Q: What does PBEsol give for MgZnO2 (P-4m2) (+1.2% biaxial strain in the (001) plane)?
A: The calculated band gap is 1.90 eV.
When Mg0.5Zn0.5O (alloy) is measured, the band gap is 4.5 eV (film, metastable solid solution).

Task: estimate the GW (G₀W₀@LDA) result for cubic CsCl (No. 221) (in the CsBr lattice).
Answer: calculated minimum direct band gap 7.049 eV
When unstrained CsCl (CsCl type, Pm-3m) is measured, the band gap is 8.3 eV (mostly low-temperature values).

Task: estimate the r2SCAN result for orthorhombic W$_{2}$HfTaN$_{4}$ (No. 25) (Pmm2 atomic arrangement with 22% mixed pairs).
Answer: DOS near E$_{F}$ (about ±0.4 eV) 0.260 states/eV per atom and energy measured from that of the Pmm2 ordering with an unlike-pair fraction of 44% 55.41 meV atom⁻¹

Task: estimate the PBE result for tetragonal TaHf$_{2}$C$_{3}$ (No. 139).
Answer: a-axis lattice constant 3.244 Å, lattice parameter c 13.73 Å, crystallographic density D$_{x}$ 13.19 g/cc and ⟨d$_{NN}$⟩ 2.263 Å

Task: estimate the PBE result for alpha-Ga$_{2}$O$_{3}$ (biaxially strained by -1% in the (11$\bar{2}$0) plane).
Answer: strain component in the direction normal to (11$\bar{2}$0) 0.782 %

Task: estimate the PBEsol result for rhombohedral Ta$_{2}$LiKO$_{6}$ (No. 146) (under uniaxial strain of +3% in the [0001] direction).
Answer: mean transverse strain ε$_{trans}$ -0.502 %

Q: What does PBE give for mu-Co$_{6}$Nb$_{7}$ (+1.5% biaxial (0001) strain at constant perpendicular cell length)?
A: The DOS near E$_{F}$ (about ±0.4 eV) is 1.145 states/eV per atom, the strain energy is 9.080 meV atom⁻¹ and the mean in-plane normal stress in the tension-positive convention is 6.692 GPa.

Q: What does PBE+D3(BJ) give for a sheet of ZnHgCl$_{4}$?
A: The valence band maximum below the vacuum level is 7.55 eV.

Q: What does r2SCAN give for SrMn2V2O8 (R-3)?
A: The net spin moment is 0.00 μB/atom.

Q: What does r2SCAN give for wurtzite BP?
A: The calculated minimum direct band gap is 2.941 eV.
In the lab, BP (F-43m) shows a smallest direct gap of 4.25 eV (film, photo- and electroreflectance).

Task: estimate the r2SCAN result for TaRu3 (Pm-3m) (+0.5% uniaxial strain along [110]).
Answer: DOS near E$_{F}$ (about ±0.2 eV) 1.061 states/eV per atom and average Fermi velocity 5.042 10⁵ m/s

Task: estimate the PBE result for CoPtNi6Si4 (Pm).
Answer: DOS near E$_{F}$ (about ±0.4 eV) 0.440 states/eV per atom

Q: What does PET-OMat-S (machine-learned potential) give for In5P3As2 (R3m)?
A: The compression modulus is 53 GPa.

Q: What does PBE give for CdHg2SeTe2 (P3m1) (+5.4% shear strain between [1-100] and [11-20])?
A: The ⟨d$_{NN}$⟩ is 2.783 Å, the shortest Hg–neighbor distance in the first coordination shell is 2.719 Å and the maximum first-shell Hg–neighbour separation r$_{max}$ is 2.860 Å.

Task: estimate the PBEsol result for hexagonal Na$_{6}$CTe (No. 187).
Answer: E$_{form}$ 0.21 eV/atom

Q: What does PET-OMat-S (machine-learned potential) give for hexagonal NbTaC$_{2}$ (No. 174) (+2.25% strain along [0001], no Poisson relaxation)?
A: The strain energy is 10.78 meV atom⁻¹ and the uniaxial stress (+ tensile, − compressive) is 12.06 GPa.

Q: What does LDA give for trigonal CuAgCl$_{2}$ (No. 156)?
A: The calculated band gap is 0.18 eV.

Task: estimate the PBEsol result for rhombohedral NbCrCN (No. 160) (remark: doubtful: it includes the strain energy of another functional's geometry).
Answer: E$_{form}$ -0.57 eV/atom

Task: estimate the LDA result for rhombohedral Al$_{3}$BP$_{4}$ (No. 160) (in the Al$_{3}$BAs$_{4}$ lattice).
Answer: calculated band gap 0.89 eV

Q: What does PBE give for breithauptite (NiSb) (P63/mmc) (-1.5% biaxial strain in the (0001) plane)?
A: The a-axis lattice constant is 3.910 Å, the lattice parameter c is 5.228 Å, the crystallographic density D$_{x}$ is 8.659 g/cc, the ⟨d$_{NN}$⟩ is 2.608 Å, the shortest Sb–neighbor distance in the first coordination shell is 2.608 Å and the maximum first-shell Sb–neighbour separation r$_{max}$ is 2.608 Å.
As measured, unstrained NiSb (breithauptite, P63/mmc) has a density of 8.42 g/cm³ (natural mineral, minor Co and As). As measured, unstrained NiSb (breithauptite, niccolite type, P63/mmc) has a = 3.942, c = 5.155 Å (298 K, X-ray diffraction).

Q: What does mBJ give for moganite (SiO$_{2}$) (No. 15) (+2% strain along [001], no Poisson relaxation)?
A: The average electron effective mass is 0.57 mₑ.
Measurements on SiO2 (amorphous) find an electron mass of 0.5 m_e (film, tunnelling effective mass, thermally grown thin oxide, Fowler-Nordheim tunnelling).

Q: What does PBE give for tetragonal Co$_{3}$Fe$_{2}$ (No. 139)?
A: The DOS near E$_{F}$ (about ±0.2 eV) is 0.690 states/eV per atom, the spin polarization near E$_{F}$ is -58.54 % and the highest spin moment of any atom is 2.723 Bohr magnetons.

Q: What does LDA give for monoclinic InAuCl$_{4}$ (No. 12)?
A: The average electron effective mass is 0.48 mₑ.

Q: What does PBE0@PBE give for a sheet of Al$_{2}$TeSe (+1% in-plane biaxial strain)?
A: The calculated minimum direct band gap is 3.169 eV.

Task: estimate the MACE-MPA-0 (machine-learned potential) result for MgB2ZrO6 (R-3).
Answer: compression modulus 131 GPa

Task: estimate the PBEsol result for monoclinic Co$_{2}$RhIr (No. 8) (under uniaxial strain of -2% in the [010] direction).
Answer: a-axis lattice constant 8.597 Å, b lattice parameter 2.570 Å, lattice parameter c 4.427 Å, crystallographic density D$_{x}$ 14.26 g/cc, ⟨d$_{NN}$⟩ 2.521 Å and shortest Rh–neighbor distance in the first coordination shell 2.526 Å

Q: What does PBE give for monoclinic Ge$_{2}$SSe$_{3}$ (No. 5) (under uniaxial strain of +1.6% in the [001] direction)?
A: The maximum first-shell Ge–neighbour separation r$_{max}$ is 2.403 Å and the mean transverse strain ε$_{trans}$ is -0.235 %.

Task: estimate the PBEsol result for monoclinic Zr$_{3}$Si$_{2}$O$_{10}$ (No. 12).
Answer: average Si-site bond length (8 nearest neighbors) 2.185 Å

Task: estimate the PBE result for orthorhombic Zr$_{3}$HfO$_{8}$ (No. 25) (sheared by +6.75% between the [100] and [010] axes) (remark: doubtful).
Answer: hole effective mass m$_{h}$* harmonically averaged over directions 1.226 mₑ

Q: What does GFN1-xTB (tight binding) give for tetragonal HfSi$_{4}$C$_{3}$Ge$_{2}$ (No. 119) (remark: doubtful: it relaxed to a cell whose proportions differ from the given one's by over 8%)?
A: The C33 is 149.1 GPa, the C44 is 49.31 GPa, the Hill-averaged Poisson ratio is 0.343, the longitudinal sound velocity v$_{l}$ (polycrystalline) is 6.205 km/s, the transverse elastic wave velocity in the polycrystal is 3.033 km/s and the Θ$_{D}$ (elastic) is 404.0 K.

Task: estimate the PBEsol result for orthorhombic CdMg$_{4}$O$_{5}$ (No. 71) (P = 8 GPa).
Answer: average electron effective mass 0.34 mₑ

Task: estimate the LDA result for γ-GaSe (R3m) (+3% biaxial strain in the (0001) plane) (remark: doubtful: the gap is so narrow that the bands may be crossed or inverted).
Answer: calculated band gap 0.06 eV
In experiments on unstrained GaSe (R3m), the band gap is 2.1 eV (Photoluminescence).